Simulation summary

Experimentally, NaNbO3 (Pbcm) has a volume of 11.92 Å³/atom (diffraction).
Q: What does r2SCAN give for P-phase NaNbO3 [Pbcm]?
A: The mean atomic volume is 11.9 Å³/atom.

Q: What does r2SCAN give for W8OsSi18 [I4/mmm, tetragonal]?
A: The mean atomic volume is 13.4 Å³/atom.

Task: estimate the r2SCAN result for Ta3N2 [P63/mmc] (no spin).
Answer: mean atomic volume 12.4 Å³/atom

Q: What does r2SCAN+rVV10 give for Sc4ZnSb5 [I4/m, tetragonal]?
A: The mean atomic volume is 25.0 Å³/atom.

Q: What does r2SCAN+rVV10 give for LaReO4(CO3) [P21]?
A: The mean atomic volume is 14.8 Å³/atom.

Task: estimate the r2SCAN result for Ti3Sn7O20 [Cmmm, orthorhombic].
Answer: mean atomic volume 11.6 Å³/atom

Task: estimate the r2SCAN result for MgCdZnF6 [P4_2nm, tetragonal].
Answer: mean atomic volume 12.5 Å³/atom

Q: What does r2SCAN give for LaCuPd2S4 [P4_2/mmc, tetragonal]?
A: The mean atomic volume is 19.3 Å³/atom.

Task: estimate the r2SCAN+U result for CrTi23O48 [Cm, monoclinic].
Answer: mean atomic volume 11.9 Å³/atom

Task: estimate the PBEsol result for Y17Zr20N40 [R-3m, rhombohedral].
Answer: mean atomic volume 13.4 Å³/atom

Task: estimate the r2SCAN result for TlBaI3 [Pnma, orthorhombic].
Answer: mean atomic volume 45.0 Å³/atom

Task: estimate the r2SCAN+U result for NiAl4GeO9 [P-1, triclinic].
Answer: mean atomic volume 8.9 Å³/atom